Calculated properties

As measured, ZrW2O8 (P213) has a bulk modulus of 74.5 GPa (alpha, cubic, 300 K, resonant ultrasound). Calculations on zirconium tungstate (space group P213) with r2SCANh yield an incompressibility of 102 GPa.
With r2SCAN meta-GGA, we obtain for Be2C (space group Fm-3m) an incompressibility of 207 GPa.
When CeFe4P12 (Im-3) is measured, the bulk modulus is 162 GPa (filled skutterudite, high-pressure X-ray diffraction). With PBE+U, we obtain for filled skutterudite CeFe4P12 an incompressibility of 154 GPa.
In experiments on GdVO4 (I41/amd), the bulk modulus is 114.6 GPa (powder, ultrasonic measurements). Calculations on zircon-type gadolinium vanadate with r2SCAN0 yield an incompressibility of 140 GPa.
In experiments on RbCl (Fm-3m), the bulk modulus is 15.6 GPa (NaCl structure, 298 K, adiabatic). Calculations on B1 rubidium chloride with PET-OMAD, Reuss's bound at 300 K, on a structure that the potential relaxed and DFT didn't yield an incompressibility of 14 GPa.
In the lab, Ti3AlC2 (P63/mmc) shows a bulk modulus of 165 GPa (sound velocities). With DFT-LDA, we obtain for titanium aluminum carbide 312 (space group P63/mmc) an incompressibility of 177 GPa.
In the lab, ScF3 (Pm-3m) shows a bulk modulus of 60 GPa (powder, high-pressure diffraction in silicone oil). With DFT (PBE), we obtain for scandium fluoride (space group Pm-3m) an incompressibility of 90 GPa.
Experiment gives NaNO2 (Imm2) a bulk modulus of 21.9 GPa (single crystal, X-ray diffraction in a diamond anvil cell). With BLYP, Reuss's bound, as under hydrostatic pressure, we obtain for ferroelectric sodium nitrite an incompressibility of 22 GPa.
With RPBE, Reuss's bound, as under hydrostatic pressure, we obtain for malayaite (CaSnSiO5) an incompressibility of 94 GPa.
Calculations on lead fluorobromide (space group P4/nmm) with optB86b-vdW yield an incompressibility of 46 GPa.
With rev-vdW-DF2, Reuss's bound, as under hydrostatic pressure, we obtain for alpha-quartz-type gallium arsenate (space group P3121) an incompressibility of 36 GPa.
In experiments on ZnSiP2 (I-42d), the bulk modulus is 97.5 GPa (powder). Calculations on chalcopyrite-type zinc silicon phosphide with rev-vdW-DF2 yield an incompressibility of 87 GPa.
In experiments on As (R-3m), the bulk modulus is 59 GPa. Calculations on gray arsenic with HSE06+D3, Reuss's bound, as under hydrostatic pressure yield an incompressibility of 57 GPa.
Experiment gives FeCO3 (R-3c) a bulk modulus of 117 GPa (calcite structure, powder, 300 K, high-pressure XRD). Calculations on siderite (iron carbonate) (space group R-3c) with PET-OMat, Reuss's bound at 300 K, on a structure that the potential relaxed and DFT didn't yield an incompressibility of 100 GPa.
In experiments on Sr3(PO4)2 (R-3m), the bulk modulus is 89.5 GPa (powder, room-temperature synchrotron XRD in multianvil press to 20 GPa). With r2SCAN+D3, we obtain for palmierite-type strontium phosphate an incompressibility of 101 GPa.
Experiment gives CdSe (P63mc) a bulk modulus of 53 GPa. Calculations on zinc-blende CdSe (space group F-43m) with RPBE yield an incompressibility of 39 GPa.